Computed values

| formula | symmetry | system | experiment | functional | remark | result |
|---|---|---|---|---|---|---|
| HgZn4SeTe4 | No. 8 | 3 GPa | - | MACE-MPA-0 (machine-learned potential) | - | average volume per atom 28.1 A^3/atom |
| Ca2HfGeO6 | I4/m | - | - | MACE-MPA-0 (machine-learned potential) | - | lowest q = 0 optical phonon frequency ν_opt (minus sign if imaginary) -135.9 cm-1 |
| SnCd2HgS4 | I-42m | - | - | PET-OMat-S (machine-learned potential) | - | lowest q = 0 optical phonon frequency ν_opt (minus sign if imaginary) 36.89 cm-1 |
| Hg5ZnSe3Te3 | No. 156 | - | - | PET-MAD-S 1.6 (machine-learned potential) | - | average volume per atom 31.4 A^3/atom |
| Bi2O3 | P-421c | - | band gap 2.58 eV (β, indirect) | vdW-DF-cx | - | theoretical bandgap 1.53 eV |
| C4H5NO3 | P212121 | at 2 GPa | C4H5NO3 (P212121) at ambient pressure: volume 9.60 Å³/atom (295 K, diffraction) | SevenNet-0+D3(BJ) (machine-learned potential) | - | average volume per atom 8.2 A^3/atom |
| Ni9ZnSb2 | No. 123 | - | - | SevenNet-0 (machine-learned potential) | - | average volume per atom 12.4 A^3/atom |
| CO2 | Pbcn | - | - | HSE06+D3 | - | theoretical bandgap 8.35 eV |
| Pt5Ni3 | No. 123 | alternating spin-up and spin-down (110) planes | - | PBEsol | - | magnetic moment 0.00 Bohr magnetons per atom |
| C14H10P2 | P21/c | - | - | DD-RSH-CAM | - | theoretical direct gap E_g,dir 4.074 eV |
| GaSc2N3 | No. 44 | - | - | PET-MAD-S 1.6 (machine-learned potential) | - | average volume per atom 13.4 A^3/atom |
| NbC | No. 187 | - | NbC (Fm-3m): volume 11.16 Å³/atom (diffraction) | MACE-MPA-0 (machine-learned potential) | - | average volume per atom 11.8 A^3/atom |
| ZrSnSSe3 | No. 8 | - | - | HISS | doubtful | theoretical direct gap E_g,dir 1.038 eV |
| CrSeBr | C2/m | spins 120° spiral | - | LDA+U | - | magnetic moment 0.00 Bohr magnetons per atom |
| Cu4ZnCdGe2S2Se6 | Cm | at 4.5 GPa | - | r2SCAN | - | average volume per atom 20.4 A^3/atom |
| MgTiAg4 | Cmmm | +1.5% uniaxial strain along [100] | - | vdW-DF-cx | - | electronic density of states near the Fermi level (within about 0.2 eV) 0.501 states/eV per atom |